First-principles data

## InGaSSe (P-6m2), -2% uniaxial strain along [0001]
SevenNet-0+D3(BJ) (machine-learned potential) results
remark: without LO-TO splitting
highest zone-center phonon: 278 cm-1

## Zn2SnGeO6 (R3, #146)
rigid-ion Morse (force field) results
remark: without LO-TO splitting
highest zone-center phonon: 842 cm-1

## anatase (titania), (001) plane strained biaxially by +2%, remaining dimensions unchanged
Buckingham (force field) results
remark: without LO-TO splitting
highest zone-center phonon: 738 cm-1
observed: unstrained TiO2 (anatase, I41/amd): highest zone-centre phonon = 639 cm⁻¹ (powder, Raman)

## LaNi3Sn2 (P6/mmm, #191)
PET-OMat-S (machine-learned potential) results
remark: without LO-TO splitting
highest zone-center phonon: 244 cm-1

## LiNa2CuSe2 (P-6m2), +0.5% biaxial strain in the (0001) plane
SevenNet-l3i5 (machine-learned potential) results
remark: without LO-TO splitting
highest zone-center phonon: 416 cm-1

## MgAg2 (Fd-3m)
rVV10 results
remark: without LO-TO splitting
highest zone-center phonon: 249 cm-1

## AgInAsCl (P3m1), -1% biaxial strain in the (0001) plane
LDA results
remark: without LO-TO splitting
highest zone-center phonon: 249 cm-1

## WMoO6 (Amm2, #38), +2% (001) biaxial strain
CHGNet 0.3.0 (machine-learned potential) results
remark: without LO-TO splitting
highest zone-center phonon: 852 cm-1

## CuZrN2 (R-3m, #166)
MACE-MPA-0 (machine-learned potential) results
remark: without LO-TO splitting
highest zone-center phonon: 491 cm-1

## MgLaAlO4 (I4mm, #107)
SevenNet-0 (machine-learned potential) results
remark: without LO-TO splitting
highest zone-center phonon: 814 cm-1

## gallium(III) arsenide
PBE+D3(BJ) results
remark: without LO-TO splitting
highest zone-center phonon: 269 cm-1
observed: highest zone-centre phonon = 268.2 cm⁻¹ (far-infrared ellipsometry)

## BN, sheet, +3% biaxial strain in its plane
PBE results
remark: without LO-TO splitting
highest zone-center phonon: 1185 cm-1

## B2 MgSc (Pm-3m, #221), ε = +2% along [110], all other strain components zero
LDA results
remark: without LO-TO splitting
highest zone-center phonon: 280 cm-1

## NbAlC2 (P4/mmm, #123)
PET-OMat-S (machine-learned potential) results
remark: without LO-TO splitting
highest zone-center phonon: 603 cm-1

## Ti4V4CN7 (Amm2, #38)
MACE-MPA-0 (machine-learned potential) results
remark: without LO-TO splitting
highest zone-center phonon: 597 cm-1

## MoSeS (P-3m1)
PBE+D3(BJ) results
remark: without LO-TO splitting
highest zone-center phonon: 441 cm-1
observed: MoSeS (P3m1): highest zone-centre phonon = 442 cm⁻¹ (film, 1 layer, 10 K, Raman)